DFT results

1. HoPtBi (space group F4̄3m): WC (remark: not the ground state) calculated band gap 0.00 eV
2. NiCO₃ (space group R3̄c): RPBE+U (remark: not the ground state) calculated band gap 3.57 eV
3. PbSnO₂ (space group Cmc2₁), pressurized to 4.5 GPa: HSE06 calculated band gap 2.04 eV
4. ordered Mg₀.₅Cd₀.₅Cl₂, 2D sheet, isotropic in-plane strain of -0.75%: HSE06@PBE calculated band gap 5.76 eV
5. Ge₂Sc₂Te₅ (space group P3̄m1), +2.4% biaxial strain parallel to (0001), zero out-of-plane strain: LDA calculated band gap 0.80 eV
6. Hg2Zn3S4Se (space group R3m): LDA calculated band gap 0.19 eV
7. tetragonal ZrO₂, pressurized to 4 GPa: HSE06@PBE calculated band gap 6.08 eV [experimental value: ZrO2 (tetragonal, P42/nmc) at ambient pressure: band gap = 5.8 eV]
8. La₂LuAl₃S₉ (space group Cmmm), pressurized to 6 GPa: LAK calculated band gap 0.34 eV
9. D022 TaAl3 (space group I4/mmm): PBEsol calculated band gap 0.00 eV [experimental value: band gap = 0 eV (metallic, no gap)]
10. CoCuAl2 (space group P4/mmm): LAK calculated band gap 0.00 eV
11. In₂BAlN₄ (space group I4̄): HSE06 calculated band gap 2.56 eV
12. rock salt AgCl, (001) in-plane biaxial strain of +0.5%: LDA calculated band gap 0.58 eV [experimental value: unstrained AgCl (Fm-3m): band gap = 3.25 eV (0 K, indirect)]
13. MnNbP₂ (space group P3̄m1): PBEsol calculated band gap 0.00 eV
14. ordered In₀.₅Ga₀.₅N (space group P4̄m2): GW (G0W0@PBEsol) calculated band gap 0.75 eV [experimental value: In0.5Ga0.5N (alloy, wurtzite, P63mc): band gap = 1.75 eV (film, 295 K, optical absorption)]
15. ordered Cd₀.₅Hg₀.₅Se₀.₅Te₀.₅ (space group R3m): HSE06+D3(BJ) calculated band gap 0.30 eV
16. ordered Sn₀.₇₅Ge₀.₂₅O (space group Cm): PBE0 calculated band gap 2.94 eV
17. α-Si₃N₄ (space group P31c), (112̄0) in-plane biaxial strain of +2.4%: HSE06@PBE calculated band gap 5.98 eV [experimental value: unstrained Si3N4 (P31c): optical gap = 5.6 eV (powder, diffuse reflectance edge)]
18. ordered GaP₀.₅As₀.₅ (space group Ima2): HSE06@PBE calculated band gap 1.88 eV [experimental value: GaP0.5As0.5 (alloy, F-43m): band gap = 2.05 eV]
19. ordered Sn₀.₅Ge₀.₅O₂ (space group P2₁/c), (001) in-plane biaxial strain of +3%: HSE06@PBE calculated band gap 2.17 eV
20. WNbMo₂ (space group C2/m), in the unit cell of TaNbMo₂: LDA calculated band gap 0.00 eV
21. MgCd2ZnO4 (space group Amm2): PBEsol calculated band gap 0.36 eV
22. tetragonal CaTiO3 (space group I4/mcm), -2.4% biaxial strain in the (001) plane: PBEsol calculated band gap 2.38 eV [experimental value: CaTiO3 (Pnma): band gap = 3.4 eV (n-type)]
23. 3C-SiC (space group F-43m), at 5 GPa: revPBE calculated band gap 1.36 eV [experimental value: SiC (3C, F-43m) at ambient pressure: band gap = 2.4 eV (300 K)]
24. CdSnSSe (space group P4/mmm): PBEsol calculated band gap 0.00 eV